Simulation summary

* KZr$_6$AlSi$_9$Te$_2$ (space group P$\bar{4}$m2, tetragonal): r²SCAN+rVV10 compression modulus 93 GPa
* Rb$_3$Ca$_2$TaO$_6$ (space group C2/m, monoclinic): r2SCAN meta-GGA volume 16 Å^3/atom
* NaTbS$_2$ (space group R$\bar{3}$m, rhombohedral): r2SCAN meta-GGA (remark: 4f moments left out) net magnetization 0.0 μ_B/atom
* Li$_2$SrGeS$_4$ (space group I$\bar{4}$2m, tetragonal), temperature: 300: PET-MAD, anharmonic (SCPH), static frequency at 300 K, on a structure that the potential relaxed and DFT didn't static frequency of the lowest Γ-point optical phonon at 300 K from SCPH with a machine-learned potential 104 cm⁻¹
* V$_3$Ni$_2$Si (space group Fd$\bar{3}$m, cubic): DFT (PBEsol) compression modulus 207 GPa
* Li$_3$Ag$_4$Cd$_6$In$_7$S$_{20}$ (space group I$\bar{4}$, tetragonal): r²SCAN+rVV10 formation energy -0.8 eV/atom
* Sr6Mn2Fe2O13 (space group Pc): r²SCAN+U (remark: the magnetic order is undecided) net magnetization 0.5 μ_B/atom
* TaRh2Pt (space group P4/mmm), (111) surface: r2SCAN meta-GGA E$_{vac}$ − E$_F$ 5.2 eV
* CuZn14Ga4Al5V8N32 (space group P1), Li on Zn's site: the study of a defect (r²SCAN, along one configuration coordinate) room-temperature linewidth of the acceptor emission band 0.34 eV, HR factor of the defect 3.2
* α-Dy$_2$S$_3$, (100) facet: r2SCAN meta-GGA (remark: 4f levels left out) ionization energy 6.5 eV
* Ba7Bi7O18 (space group R-3): r²SCAN+U formation energy -2.1 eV/atom
* CuAsTe (space group Pnma, orthorhombic): HSE06 hybrid DFT calculated VBM–CBM gap 0.0 eV
* Li$_7$AlNb$_2$O$_{10}$ (space group P2/c, monoclinic): r2SCAN meta-GGA compression modulus 104 GPa
* CaCdO$_2$ (space group R$\bar{3}$m, rhombohedral), (10$\bar{1}$4) facet: r2SCAN meta-GGA γ$_{surf}$ 0.8 J m⁻²
* In$_2$SiO$_5$ (space group Pnnm, orthorhombic): r²SCAN+rVV10 mass density 4.95 g cm⁻³, energy above the lowest-energy combination of other phases 88 meV atom⁻¹, energy of cohesion 5.31 eV/atom
* MgSnN2 (space group P41212): r2SCAN meta-GGA calculated min. direct gap 1.63 eV [measured: MgSnN2 (alloy, Fm-3m): band gap = 2.3 eV]
* ordered Mg$_{0.5}$Cd$_{0.5}$BeS$_2$ (space group P2$_1$, monoclinic): HSE06 hybrid DFT calculated min. direct gap 4.19 eV
* full-Heusler MnCo$_2$As, (331) facet: r2SCAN meta-GGA E$_{vac}$ − E$_F$ 4.5 eV
* Zn$_{29}$GeTe$_{24}$S$_6$ (space group C2, monoclinic): HSEsol calculated VBM–CBM gap 1.8 eV
* Sc$_2$InN (space group P6$_3$/mmc, hexagonal), (20$\bar{2}$1) facet: r2SCAN meta-GGA γ$_{surf}$ 1.3 J m⁻²
* Pa$_2$Ni$_9$P (space group R3m, rhombohedral): r2SCAN meta-GGA formation energy -0.5 eV/atom
* CuGa2O3(OH) (space group P1): r²SCAN+D4 compression modulus 58 GPa
* Ca$_5$O$_4$Te (space group P2$_1$/m, monoclinic): r2SCAN meta-GGA formation energy -2.8 eV/atom
* KTa$_3$Te$_3$ (space group P6$_3$/m, hexagonal): a learned potential, on a structure that the potential relaxed and DFT didn't equilibrium volume V$_0$ from ML force field relaxation only (no DFT relaxation) 27.23 Å^3/atom, formation energy from a machine-learning potential on its own relaxed structure without DFT relaxation -0.462 eV/atom, machine-learned force field energy above the hull of competing phases (MLFF-optimised geometry, not optimised by DFT) 81 meV atom⁻¹
* Ca$_2$Nb$_3$Ge$_4$ (space group P4$_1$2$_1$2, tetragonal): r2SCAN meta-GGA calculated VBM–CBM gap 0.0 eV
* FeAl (space group Imma, orthorhombic): r2SCAN meta-GGA G-modulus 78 GPa, E-modulus 198 GPa [measured: FeAl (ordered bcc, Pm-3m): Young's modulus = 263 GPa]
* RbTlTi$_2$O$_5$ (space group P2$_1$/c, monoclinic): HSE06 hybrid DFT net magnetization 0.0 μ_B/atom
* ZnBeS2 (space group Pmc21): HSE06 with spin-orbit coupling where it matters, at 300 K hole density-of-states effective mass (HSE06) 1.32 mₑ
* Pb$_2$AcBr$_2$F$_5$ (space group P6$_3$/mmc, hexagonal), (0001) facet: r²SCAN+rVV10 γ$_{surf}$ 0.1 J m⁻²
* MoAs$_2$Se (space group P$\bar{1}$, triclinic): r2SCAN meta-GGA compression modulus 64 GPa
* Ba4MnCu4Al (space group P21/m), (001) surface: r²SCAN+rVV10 γ$_{surf}$ 0.3 J m⁻²
* NaAg3Bi3AuCr16O56 (space group I4), gap: HSE06: the Bethe-Salpeter equation (on r²SCAN's bands) E$_b$^BSE (lowest singlet exciton) 0.451 eV, singlet–triplet exchange splitting of the lowest exciton 16.1 meV